With Boltzmann equation in the hybrid HSE06, we obtain for SnZn2SiP4 (I-4) a coherence (tunnelling) conductivity normalised to total κL at 300 K (HSE06 + BTE) of 0.27 %, a lattice thermal conductivity anisotropy ratio κ_max/κ_min at 300 K (BTE, HSE06) of 1.10, a HSE06-BTE phonon thermal conductivity at 300 K, minimised over all directions of 25.79 W/m·K, an average phonon linewidth as a percentage of frequency at 300 K from a BTE calculation at the HSE06 level of 0.80 % and a directionally averaged HSE06 κL at 300 K of 27.6 W/m·K.
Calculations on In2Ca2O5 (Pnma) with Boltzmann equation in the hybrid HSE06 yield a coherence (tunnelling) conductivity normalised to total κL at 300 K (HSE06 + BTE) of 13.02 %, a lattice thermal conductivity anisotropy ratio κ_max/κ_min at 300 K (BTE, HSE06) of 1.16, a HSE06-BTE phonon thermal conductivity at 300 K, minimised over all directions of 3.76 W/m·K, an average phonon linewidth as a percentage of frequency at 300 K from a BTE calculation at the HSE06 level of 2.28 % and a directionally averaged HSE06 κL at 300 K of 4.01 W/m·K.
With Boltzmann equation in the hybrid HSE06, we obtain for V2CaO6 (C2/m) a coherence (tunnelling) conductivity normalised to total κL at 300 K (HSE06 + BTE) of 11.55 %, a lattice thermal conductivity anisotropy ratio κ_max/κ_min at 300 K (BTE, HSE06) of 3.18, a HSE06-BTE phonon thermal conductivity at 300 K, minimised over all directions of 1.85 W/m·K, an average phonon linewidth as a percentage of frequency at 300 K from a BTE calculation at the HSE06 level of 3.78 % and a directionally averaged HSE06 κL at 300 K of 3.65 W/m·K.
Calculations on SnRhCuS4 (Imma) with Boltzmann equation in the hybrid HSE06 yield a coherence (tunnelling) conductivity normalised to total κL at 300 K (HSE06 + BTE) of 2.72 %, a lattice thermal conductivity anisotropy ratio κ_max/κ_min at 300 K (BTE, HSE06) of 1.11, a HSE06-BTE phonon thermal conductivity at 300 K, minimised over all directions of 6.23 W/m·K, a mean phonon Γ/ω (HSE06, 300 K) of 1.5 % and a directionally averaged HSE06 κL at 300 K of 6.55 W/m·K.
Calculations on InAgSeS (I2_12_12_1) with Boltzmann equation in the hybrid HSE06 yield a coherence (tunnelling) conductivity normalised to total κL at 300 K (HSE06 + BTE) of 7.69 %, a ratio of the largest to the smallest principal lattice thermal conductivity at 300 K calculated with the HSE06 hybrid functional of 1.37, a smallest eigenvalue of the HSE06 κl tensor at 300 K of 1.08 W/m·K, a mean phonon Γ/ω (HSE06, 300 K) of 3.9 % and a HSE06-BTE ⟨κl⟩ at 300 K of 1.34 W/m·K.
With Boltzmann equation in the hybrid HSE06, we obtain for orthorhombic TiCaO3 (Pnma) a coherence (tunnelling) conductivity normalised to total κL at 300 K (HSE06 + BTE) of 46.73 %, a lattice thermal conductivity anisotropy ratio κ_max/κ_min at 300 K (BTE, HSE06) of 1.10, a HSE06-BTE phonon thermal conductivity at 300 K, minimised over all directions of 2.91 W/m·K, a mean phonon Γ/ω (HSE06, 300 K) of 7.4 % and a HSE06-BTE ⟨κl⟩ at 300 K of 3.01 W/m·K. When TiCaO3 (Pnma) is measured, the thermal conductivity is 4 W/(m K) (295 K).
With Boltzmann equation in the hybrid HSE06, we obtain for ordered Cd0.8Zn0.2Te (R3m) a coherence (tunnelling) conductivity normalised to total κL at 300 K (HSE06 + BTE) of 2.27 %, a lattice thermal conductivity anisotropy ratio κ_max/κ_min at 300 K (BTE, HSE06) of 1.05, a HSE06-BTE phonon thermal conductivity at 300 K, minimised over all directions of 4.40 W/m·K, a mean phonon Γ/ω (HSE06, 300 K) of 2.1 % and a HSE06-BTE ⟨κl⟩ at 300 K of 4.55 W/m·K.
With Boltzmann equation in the hybrid HSE06, we obtain for chalcopyrite CdGeP2 (I-42d) a coherence (tunnelling) conductivity normalised to total κL at 300 K (HSE06 + BTE) of 0.80 %, a lattice thermal conductivity anisotropy ratio κ_max/κ_min at 300 K (BTE, HSE06) of 1.00, a HSE06-BTE phonon thermal conductivity at 300 K, minimised over all directions of 15.50 W/m·K, an average phonon linewidth as a percentage of frequency at 300 K from a BTE calculation at the HSE06 level of 0.65 % and a directionally averaged HSE06 κL at 300 K of 15.5 W/m·K. As measured, it has a thermal conductivity of 11 W/(m K) (chalcopyrite, 300 K).
Calculations on ZnH3CPO4 (R-3) with Boltzmann equation in the hybrid HSE06 yield a coherence (tunnelling) conductivity normalised to total κL at 300 K (HSE06 + BTE) of 31.32 %, a lattice thermal conductivity anisotropy ratio κ_max/κ_min at 300 K (BTE, HSE06) of 1.31, a HSE06-BTE phonon thermal conductivity at 300 K, minimised over all directions of 1.80 W/m·K, an average phonon linewidth as a percentage of frequency at 300 K from a BTE calculation at the HSE06 level of 4.64 % and a directionally averaged HSE06 κL at 300 K of 1.98 W/m·K.
With Boltzmann equation in the hybrid HSE06, we obtain for ordered Mg0.5Zn0.5S (P-4m2) a coherence (tunnelling) conductivity normalised to total κL at 300 K (HSE06 + BTE) of 1.00 %, a ratio of the largest to the smallest principal lattice thermal conductivity at 300 K calculated with the HSE06 hybrid functional of 1.25, a smallest eigenvalue of the HSE06 κl tensor at 300 K of 14.93 W/m·K, a mean phonon Γ/ω (HSE06, 300 K) of 0.9 % and a HSE06-BTE ⟨κl⟩ at 300 K of 17.45 W/m·K.
With Boltzmann equation in the hybrid HSE06, we obtain for BiCaLi (Pnma) a coherence (tunnelling) conductivity normalised to total κL at 300 K (HSE06 + BTE) of 3.00 %, a lattice thermal conductivity anisotropy ratio κ_max/κ_min at 300 K (BTE, HSE06) of 1.41, a HSE06-BTE phonon thermal conductivity at 300 K, minimised over all directions of 2.41 W/m·K, an average phonon linewidth as a percentage of frequency at 300 K from a BTE calculation at the HSE06 level of 1.70 % and a directionally averaged HSE06 κL at 300 K of 3.03 W/m·K.
Calculations on Sc2CaO4 (Pnma) with Boltzmann equation in the hybrid HSE06 yield a coherence (tunnelling) conductivity normalised to total κL at 300 K (HSE06 + BTE) of 10.00 %, a lattice thermal conductivity anisotropy ratio κ_max/κ_min at 300 K (BTE, HSE06) of 2.38, a HSE06-BTE phonon thermal conductivity at 300 K, minimised over all directions of 4.64 W/m·K, an average phonon linewidth as a percentage of frequency at 300 K from a BTE calculation at the HSE06 level of 1.90 %, a HSE06-BTE ⟨κl⟩ at 300 K of 6.77 W/m·K and a directionally averaged HSE06 κL at 300 K with 20 nm grains of 3.76 W/m·K.
With Boltzmann equation in the hybrid HSE06, we obtain for SnMgCu2Te4 (I-42m) a coherence (tunnelling) conductivity normalised to total κL at 300 K (HSE06 + BTE) of 1.13 %, a lattice thermal conductivity anisotropy ratio κ_max/κ_min at 300 K (BTE, HSE06) of 1.15, a HSE06-BTE phonon thermal conductivity at 300 K, minimised over all directions of 5.02 W/m·K, an average phonon linewidth as a percentage of frequency at 300 K from a BTE calculation at the HSE06 level of 1.54 % and a directionally averaged HSE06 κL at 300 K of 5.5 W/m·K.
With Boltzmann equation in the hybrid HSE06, we obtain for Ga3CuAs2Se2 (P-4m2) a coherence (tunnelling) conductivity normalised to total κL at 300 K (HSE06 + BTE) of 1.00 %, a lattice thermal conductivity anisotropy ratio κ_max/κ_min at 300 K (BTE, HSE06) of 1.89, a HSE06-BTE phonon thermal conductivity at 300 K, minimised over all directions of 6.08 W/m·K, an average phonon linewidth as a percentage of frequency at 300 K from a BTE calculation at the HSE06 level of 1.23 % and a directionally averaged HSE06 κL at 300 K of 9.7 W/m·K.
Calculations on pseudobrookite TiSc2O5 with Boltzmann equation in the hybrid HSE06 yield a coherence (tunnelling) conductivity normalised to total κL at 300 K (HSE06 + BTE) of 8.00 %, a lattice thermal conductivity anisotropy ratio κ_max/κ_min at 300 K (BTE, HSE06) of 1.14, a smallest eigenvalue of the HSE06 κl tensor at 300 K of 8.30 W/m·K, an average phonon linewidth as a percentage of frequency at 300 K from a BTE calculation at the HSE06 level of 2.50 % and a HSE06-BTE ⟨κl⟩ at 300 K of 9.03 W/m·K.
With Boltzmann equation in the hybrid HSE06, we obtain for InZn2AgTe4 (I-42m) a coherence (tunnelling) conductivity normalised to total κL at 300 K (HSE06 + BTE) of 1.90 %, a lattice thermal conductivity anisotropy ratio κ_max/κ_min at 300 K (BTE, HSE06) of 1.02, a HSE06-BTE phonon thermal conductivity at 300 K, minimised over all directions of 4.23 W/m·K, a mean phonon Γ/ω (HSE06, 300 K) of 1.5 % and a HSE06-BTE ⟨κl⟩ at 300 K of 4.28 W/m·K.
With Boltzmann equation in the hybrid HSE06, we obtain for MgLaB5O10 (P2_1/c) a coherence (tunnelling) conductivity normalised to total κL at 300 K (HSE06 + BTE) of 14.47 % and an average phonon linewidth as a percentage of frequency at 300 K from a BTE calculation at the HSE06 level of 1.13 %.
Calculations on Ga4GeSb2Te (I-42m) with Boltzmann equation in the hybrid HSE06 yield a coherence (tunnelling) conductivity normalised to total κL at 300 K (HSE06 + BTE) of 1.00 %, a lattice thermal conductivity anisotropy ratio κ_max/κ_min at 300 K (BTE, HSE06) of 1.12, a HSE06-BTE phonon thermal conductivity at 300 K, minimised over all directions of 12.01 W/m·K, an average phonon linewidth as a percentage of frequency at 300 K from a BTE calculation at the HSE06 level of 0.70 % and a directionally averaged HSE06 κL at 300 K of 13.0 W/m·K.
Calculations on GaSrP (Pnma) with Boltzmann equation in the hybrid HSE06 yield a coherence (tunnelling) conductivity normalised to total κL at 300 K (HSE06 + BTE) of 3.32 % and an average phonon linewidth as a percentage of frequency at 300 K from a BTE calculation at the HSE06 level of 2.05 %.
Calculations on Cu2CaO4 (I4_1/a) with Boltzmann equation in the hybrid HSE06 yield a coherence (tunnelling) conductivity normalised to total κL at 300 K (HSE06 + BTE) of 2.41 %, a lattice thermal conductivity anisotropy ratio κ_max/κ_min at 300 K (BTE, HSE06) of 1.46, a HSE06-BTE phonon thermal conductivity at 300 K, minimised over all directions of 12.79 W/m·K, an average phonon linewidth as a percentage of frequency at 300 K from a BTE calculation at the HSE06 level of 1.03 % and a directionally averaged HSE06 κL at 300 K of 14.7 W/m·K.
With Boltzmann equation in the hybrid HSE06+D3, we obtain for Y2Te5 (Cmcm) (remark: relaxed again to a volume 8% smaller than its try's) a coherence (tunnelling) conductivity normalised to total κL at 300 K (HSE06 + BTE) of 6.27 % and an average phonon linewidth as a percentage of frequency at 300 K from a BTE calculation at the HSE06 level of 1.33 %.
With Boltzmann equation in the hybrid HSE06, we obtain for AlHg2AgS4 (I-42m) a coherence (tunnelling) conductivity normalised to total κL at 300 K (HSE06 + BTE) of 15.10 %, a ratio of the largest to the smallest principal lattice thermal conductivity at 300 K calculated with the HSE06 hybrid functional of 1.16, a smallest eigenvalue of the HSE06 κl tensor at 300 K of 0.77 W/m·K, a mean phonon Γ/ω (HSE06, 300 K) of 5.5 % and a HSE06-BTE ⟨κl⟩ at 300 K of 0.86 W/m·K.
Calculations on AgZn2GaS4 (I-42m) with Boltzmann equation in the hybrid HSE06 yield a coherence (tunnelling) conductivity normalised to total κL at 300 K (HSE06 + BTE) of 1.88 %, a lattice thermal conductivity anisotropy ratio κ_max/κ_min at 300 K (BTE, HSE06) of 1.10, a HSE06-BTE phonon thermal conductivity at 300 K, minimised over all directions of 5.29 W/m·K, an average phonon linewidth as a percentage of frequency at 300 K from a BTE calculation at the HSE06 level of 1.75 %, a HSE06-BTE ⟨κl⟩ at 300 K of 5.66 W/m·K and a directionally averaged HSE06 κL at 300 K with 20 nm grains of 1.53 W/m·K.
With Boltzmann equation in the hybrid HSE06, we obtain for InNaSi2O6 clinopyroxene a coherence (tunnelling) conductivity normalised to total κL at 300 K (HSE06 + BTE) of 11.97 %, a lattice thermal conductivity anisotropy ratio κ_max/κ_min at 300 K (BTE, HSE06) of 2.00, a smallest eigenvalue of the HSE06 κl tensor at 300 K of 3.01 W/m·K, an average phonon linewidth as a percentage of frequency at 300 K from a BTE calculation at the HSE06 level of 2.57 % and a HSE06-BTE ⟨κl⟩ at 300 K of 4.10 W/m·K.